Simulation summary

Y2Pt3Cu (space group R-3m) by r2SCAN -> calculated band gap E$_g$ 0.00 eV
Tl2PdCl3Br (space group Amm2), +1.6% uniaxial strain along [001] by HSE06 -> calculated band gap E$_g$ 1.97 eV
tetragonal Ba$_2$MgS$_2$Br$_2$ (space group #139) by BLYP+D3(BJ) -> ΔE$_f$ -2.53 eV per atom
tetragonal NiCuIn$_4$ (space group #123), on the lattice of NiAgIn4 by LDA -> density of states N(E) averaged over approximately E$_F$ ± 0.2 eV 0.408 states/eV per atom
cubic LuAl (space group #221) by GAM -> incompressibility 87 GPa
SrCaNBr (space group P63mc) by PET-MAD-S 1.6 (machine-learned potential) -> single-crystal elastic constant C44 31.53 GPa, Poisson's ratio (Voigt–Reuss–Hill average) 0.224, aggregate compressional wave velocity V$_P$ 4.926 km/s, shear sound speed (polycrystalline) 2.936 km/s, Debye temperature from elastic constants 342.9 K
monoclinic Cd$_3$Ga$_3$Bi$_3$SeS$_2$ (space group #8) by rVV10 -> density of states N(E) averaged over approximately E$_F$ ± 0.4 eV 0.070 states/eV per atom
Ba3SiO (space group Imma), at 4.5 GPa by r2SCANh -> calculated lowest direct band-gap energy E$_{dir}$ 0.426 eV
hexagonal BaLaCu$_4$ (space group #191), on the lattice of BaLaZn4 by HSE12s -> density of states N(E) averaged over approximately E$_F$ ± 0.2 eV 0.605 states/eV per atom
cubic WMn$_2$Ga (space group #225) by RPA@PBEsol (remark: doubtful: it includes the strain energy of another functional's geometry) -> ΔE$_f$ -0.02 eV per atom
tetragonal AuAg$_2$Sn (space group #119) by PBEsol -> single-crystal elastic constant C13 105.4 GPa, single-crystal elastic constant C33 130.4 GPa, single-crystal elastic constant C44 34.95 GPa, directionally averaged bare plasma frequency 6.217 eV, intraband plasma frequency ω$_p$ (E ∥ ab) 6.593 eV, ħω_p,c 5.389 eV
orthorhombic GeFBr (space group #31) by r2SCAN+rVV10 -> atomic volume 21.5 Å³/atom
monoclinic Hf$_4$TaNbC$_6$ (space group #12) by r2SCAN+rVV10+SOC -> atomic volume 11.9 Å³/atom
tetragonal NiAgCu$_2$ (space group #119) by EAM (force field) -> single-crystal elastic constant C44 39.94 GPa, Poisson's ratio (Voigt–Reuss–Hill average) 0.415, aggregate compressional wave velocity V$_P$ 3.890 km/s, shear sound speed (polycrystalline) 1.482 km/s, Debye temperature from elastic constants 211.1 K
rhombohedral IrGe (space group #166) by PBEsol -> atomic volume 16.5 Å³/atom; vs lab value: IrGe (Pnma): volume 15.37 Å³/atom (diffraction)
trigonal HfRu$_4$VN$_6$ (space group #156) by r2SCAN -> ρ 9.827 g cm⁻³, mean distance to the closest neighbouring atom 2.036 angstrom, lattice parameter a 3.149 angstrom, unit-cell parameter c 14.13 angstrom, ⟨d$_{NN}$⟩ (Ru site, 6-fold coordination) 2.191 angstrom